| compound | space group | system | method | remark | result | lab value |
|---|---|---|---|---|---|---|
| ErSCl | Pmmn | sheet, 1 layer | rVV10 | - | maximum spin magnetic moment on a single atom 2.833 μ_B | - |
| monoclinic Mn2SCl2 | C2/m | - | r2SCAN+rVV10 | - | maximum spin magnetic moment on a single atom 4.462 μ_B | - |
| tetragonal Pd9Ni2Te | P4/mmm | neutral tellurium-on-palladium antisite defect (site 4 of 4), supercell of 24 atoms | HSE12 | - | maximum spin magnetic moment on a single atom 1.664 μ_B | - |
| orthorhombic YbVO3 (001) | Pnma | d_slab = 5.2 Å | PBEsol | doubtful: the result may have an error that comes from the set-up or the analysis | maximum spin magnetic moment on a single atom 0.825 μ_B | - |
| tetragonal LiCaUF8 | I-4 | - | r2SCAN | - | maximum spin magnetic moment on a single atom 0.864 μ_B | - |
| rhombohedral Ni2ZrSnO6 | R3 | - | r2SCAN+rVV10 | not the ground state | maximum spin magnetic moment on a single atom 1.674 μ_B | - |
| monoclinic PbCuF4 (010) | C2/m | d_slab = 8.6 Å | HSE06 | - | maximum spin magnetic moment on a single atom 0.806 μ_B | - |
| tetragonal CsGdTe4 | P4/nbm | - | HISS | - | maximum spin magnetic moment on a single atom 7.098 μ_B | - |
| trigonal RbMgCrF6 | P312 | - | PBEsol | - | maximum spin magnetic moment on a single atom 2.507 μ_B | - |
| trigonal Hg6Zn11FeSe18 | P31m | - | r2SCAN+rVV10 | doubtful: the moment doesn't fit the electron count, so bands are partly filled on this k-mesh | maximum spin magnetic moment on a single atom 3.487 μ_B | - |
| CaFeO2Cl | C2/m | (100) surface, 4.7 Å film | HSE03 | not the ground state; doubtful: the run may have ended in a false, metastable or unconverged electronic or spin state | maximum spin magnetic moment on a single atom 3.179 μ_B | - |
| rhombohedral CuCrS2 (11-20) | R3m | d_slab = 6.9 Å | SCAN | - | maximum spin magnetic moment on a single atom 2.978 μ_B | - |
| tetragonal Rb2CrH5 | P4/mmm | - | r2SCAN+rVV10 | not the ground state | maximum spin magnetic moment on a single atom 2.351 μ_B | - |
| cubic Rb2ReCl6 (111) | Fm-3m | d_slab = 17.2 Å | HSEsol | not the ground state | maximum spin magnetic moment on a single atom 2.102 μ_B | - |
| tetragonal KMnCl3 | I4/mcm | - | LDA+U | - | maximum spin magnetic moment on a single atom 4.562 μ_B | KMnCl3 (β, Pnma): ordered moment 3.78 μB (for Mn, spiral magnetic structure) |
| tetragonal Zr3GeO8 | I-42m | substitutional rhenium on the zirconium site (4-fold site), Re doping level: 16.7% | r2SCAN+D3(BJ)-ATM | doubtful: differences from other cells or methods may come from unequal k-meshes, smearings or other settings | maximum spin magnetic moment on a single atom 1.663 μ_B | - |
| triclinic MnBi2Te4 | P-1 | - | r2SCAN+rVV10 | not the ground state | maximum spin magnetic moment on a single atom 4.553 μ_B | MnBi2Te4 (R-3m): ordered moment 4.04 μB (for Mn, 10 K, neutron powder diffraction) |
| triclinic Sr2IrPdO6 | P-1 | - | HISS | - | maximum spin magnetic moment on a single atom 1.463 μ_B | - |
| LiSrHTa2O7 | Ama2 | Ru substituting for Ta (6-fold site), 25% Ru | TASK | doubtful: differences from other cells or methods may come from unequal k-meshes, smearings or other settings | maximum spin magnetic moment on a single atom 2.076 μ_B | - |
| orthorhombic WCrO4 (010) | Cmmm | d_slab = 10.0 Å | HSE03 | not the ground state | maximum spin magnetic moment on a single atom 2.694 μ_B | - |
| rhombohedral NaCrSe2 | R3m | - | HSE03 | - | maximum spin magnetic moment on a single atom 3.169 μ_B | NaCrSe2 (R-3m): ordered moment 2.3 μB (for Cr, neutron diffraction) |
| InAlB2N4 | Pmm2 | neutral B vacancy, 32-atom cell | r2SCAN | doubtful | maximum spin magnetic moment on a single atom 0.457 μ_B | - |
| orthorhombic Rh6NiAl5 | Cmmm | substitutional tin on the aluminum site (site 1 of 3), 1 out of 15 | HSE06 | - | maximum spin magnetic moment on a single atom 1.408 μ_B | - |
| rhombohedral GdAlO3 | R-3c | - | PBEsol | - | maximum spin magnetic moment on a single atom 6.787 μ_B | GdAlO3 (Pnma): ordered moment 6.1 μB (for Gd, below 0.83 of the Néel temperature, neutron diffraction) |
| rhombohedral MgCrF6 | R-3 | - | LDA+U | - | maximum spin magnetic moment on a single atom 1.938 μ_B | - |
| triclinic Ca2MnN3 (001) | P-1 | d_slab = 5.8 Å | PBEsol+SOC | - | maximum spin magnetic moment on a single atom 0.694 μ_B; maximum absolute site-resolved orbital moment m_orb 0.005 μ_B | - |
| tetragonal VO2 (100) | I4/m | d_slab = 15.0 Å | HSE06 | - | maximum spin magnetic moment on a single atom 1.078 μ_B | - |
| AcCuTeO6 | P312 | - | r2SCAN+D3(BJ) | - | maximum spin magnetic moment on a single atom 1.031 μ_B | - |
| CrOCl | Pmmn | sheet, 1 layer | LDA+U | - | maximum spin magnetic moment on a single atom 2.906 μ_B | - |
| cubic CsMnCl3 | - | - | LDA | - | maximum spin magnetic moment on a single atom 4.660 μ_B | - |
| BaPbFeNbO6 | F-43m | - | MGGAC | - | maximum spin magnetic moment on a single atom 4.208 μ_B | - |
| cubic Rb2MgMnF6 | Fm-3m | - | vdW-DF | - | maximum spin magnetic moment on a single atom 4.613 μ_B | - |